DFT results

| Formula | Space group | System | Method | Remark | Result | experimental value |
|---|---|---|---|---|---|---|
| BaTeO3 | P21/m | (001) surface | HSE06, as a correction to r2SCAN | - | EA (HSE06) 1.87 eV; ionization potential from the HSE06 hybrid functional 5.76 eV | - |
| SrNi2(AsO4)2(0001) | R-3 | - | HSE06, as a correction to r2SCAN+U | - | EA (HSE06) 1.73 eV; ionization potential from the HSE06 hybrid functional 6.55 eV | - |
| diopside (CaMgSi2O6) | - | (110) slab | HSE06, as a correction to r2SCAN | - | EA (HSE06) 1.54 eV; ionization energy of the lowest-energy surface (HSE06) 8.50 eV | - |
| BaSm2W4O16(001) | C2/c | - | HSE06, as a correction to r2SCAN | 4f levels left out | EA (HSE06) 1.64 eV; ionization energy of the lowest-energy surface (HSE06) 7.14 eV | - |
| BaTa2O6 | P-31m | (0001) surface | HSE06, as a correction to r2SCAN | edges about 2.6 eV deeper on a face of like energy | EA (HSE06) -0.58 eV; ionization potential from the HSE06 hybrid functional 5.38 eV | - |
| ilmenite-type MgGeO3(0001) | - | - | HSE06, as a correction to r2SCAN | - | EA (HSE06) 0.65 eV; ionization energy of the lowest-energy surface (HSE06) 6.66 eV | - |
| BaV2O6(010) | C222 | - | HSE06, as a correction to r2SCAN | a learned potential puts a cut that couldn't be used 0.23 J/m² lower | EA (HSE06) 4.81 eV; ionization potential from the HSE06 hybrid functional 9.32 eV | - |
| LaB3O6 | C2/c | (10-1) surface | HSE06, as a correction to r2SCAN | - | EA (HSE06) 0.38 eV; ionization potential from the HSE06 hybrid functional 7.72 eV | - |
| Ca2ZrO4(111) | Pbam | - | HSE06, as a correction to r2SCAN | - | EA (HSE06) 0.49 eV; ionization energy of the lowest-energy surface (HSE06) 6.01 eV | - |
| SmBiO4(021) | C2/c | - | HSE06, as a correction to r2SCAN | 4f levels left out | EA (HSE06) 5.08 eV; ionization potential from the HSE06 hybrid functional 7.32 eV | - |
| Hf3ZrO8 | P-1 | (11-2) surface | HSE06, as a correction to r2SCAN | - | EA (HSE06) 2.38 eV; ionization potential from the HSE06 hybrid functional 7.89 eV | - |
| CaNb2O6(111) | Pm-3 | - | HSE06, as a correction to r2SCAN | about 2.3 eV less on a face of like energy; the crystal distorts in a learned potential | EA (HSE06) 5.20 eV; ionization energy of the lowest-energy surface (HSE06) 8.44 eV | - |
| CsSnI3(100) | Pnma | - | HSE06, as a correction to r2SCAN | about 0.4 eV more on a face of like energy | EA (HSE06) 3.11 eV; ionization energy of the lowest-energy surface (HSE06) 5.83 eV | CsSnI3 (Pnma): ionisation energy = 5.63 eV (powder, He I UPS after Ar sputtering) |
| Ca4LuO(BO3)3 | Cm | (010) surface | HSE06, as a correction to r2SCAN | from the mean of two faces 0.8 eV apart; a learned potential puts a cut that couldn't be used 0.33 J/m² lower | EA (HSE06) 0.78 eV; ionization potential from the HSE06 hybrid functional 7.02 eV | - |